Benchmark for FeSn (P6/mmm)

Lattice constant a: measured: 5.296 Å (powder X-ray diffraction); 5.303 Å (hexagonal) | calculated: GGA-PBEsol 5.209 Å
Band gap: measured: 0 eV (metallic, no gap) | calculated: PBEsol+DMFT 0.00 eV; GGA-PBEsol 0.00 eV; LDA 0.00 eV; TM 0.00 eV; PBEsol+SOC 0.00 eV; MS2 0.00 eV
Lattice constant c: measured: 4.45 Å (β, CoSn type (B35)); 4.448 Å (powder X-ray diffraction); 4.449 Å (CoSn type (B35), X-ray diffraction) | calculated: GGA-PBEsol 4.372 Å